* ilmenite-type LiNbO3 (R-3): DFT-r2SCAN computed band gap 4.41 eV; vs lab value: LiNbO3 (R3c): band gap 3.95 eV (optical absorption)
* Al2AsBi (P3m1, trigonal), at the lattice parameters of Al2AsSb: DFT-HSE06 (remark: doubtful: the step to a band edge, which was taken from another method's bands, may not hold here) computed band gap 0.38 eV
* LaYAl2O6 (R32): DFT-PBE computed band gap 4.48 eV
* Na4TeO5 (P-1, triclinic), external pressure of 16 GPa: HSE06@PBE computed band gap 4.42 eV
* CdMgGe2O6 (R3, rhombohedral): HSE06@PBE computed band gap 3.87 eV
* wurtzite BP (P63mc): AM05 computed band gap 0.86 eV; vs lab value: BP (F-43m): band gap 2.2 eV (powder, optical spectroscopy)
* ScIn2GaO6 (R3, rhombohedral): GW (G0W0@PBE) computed band gap 3.86 eV
* zincblende SiC, biaxial ε_∥ = -2%, (001) plane: SCAN computed band gap 1.51 eV; vs lab value: unstrained SiC (β, sphalerite, F-43m): band gap 2.3 eV (298 K)
* FeN (Fm-3m, cubic), at the lattice parameters of VN: DFT-HSE06 computed band gap 0.00 eV
* mitrofanovite Pt3Te4, biaxial ε_∥ = +1.6%, (0001) plane: LAK computed band gap 0.00 eV; vs lab value: unstrained Pt3Te4 (trigonal layered mitrofanovite, R-3m): band gap 0 eV (metallic, no gap)
* In2Al3As5 (C2, monoclinic), biaxial ε_∥ = -1.5%, (001) plane: PBE0@PBE computed band gap 2.44 eV
* BaSrHfTiO6 (F-43m), -2.25% biaxial strain in the (001) plane, other dimensions held: r2SCANh computed band gap 3.88 eV
* ScPb2BiO6 (Amm2, orthorhombic): DFT-r2SCAN (remark: doubtful: the gap is so narrow that the bands may be crossed or inverted) computed band gap 0.10 eV
* VTe2, freestanding sheet, at the lattice parameters of CrTe2: RPBE computed band gap 0.00 eV
* LiYS2 (R-3m, rhombohedral): DFT-PBEsol computed band gap 1.72 eV
* rocksalt CsI: DFT (LDA) computed band gap 3.84 eV; vs lab value: CsI (Pm-3m): band gap 6.1 eV (300 K, Tl-activated scintillator)
* RbNbO3 (Amm2, orthorhombic), at the lattice parameters of KNbO3: HSE06@PBE computed band gap 3.78 eV
* CoAgGa (P3m1, trigonal), in the ferromagnetic phase: DFT-PBEsol computed band gap 0.00 eV
* MgGeN2 (R3m), -1.6% biaxial strain in the (0001) plane: BLYP computed band gap 0.52 eV; vs lab value: MgGeN2 (Pna21): band gap 4.28 eV (film, optical transmittance)
* SrCaTi2O6 (Cmmm, orthorhombic), biaxial ε_∥ = +1%, (001) plane: HSE03 computed band gap 3.09 eV
* SnGe2SeTe2 (P-3m1, trigonal): DFT-HSE06 computed band gap 0.17 eV
* RuNiCu2 (Cm), +1% biaxial strain in the (100) plane: DFT-PBE computed band gap 0.00 eV
* Sb2SSeTe (R3m, rhombohedral): DFT (LDA) computed band gap 0.48 eV
* BaSrTi2O6 (P4/mmm, tetragonal), external pressure of 6 GPa: PBE+U computed band gap 2.18 eV; vs lab value: Ba0.5Sr0.5TiO3 (alloy, Pm-3m): optical gap 3.96 eV (film)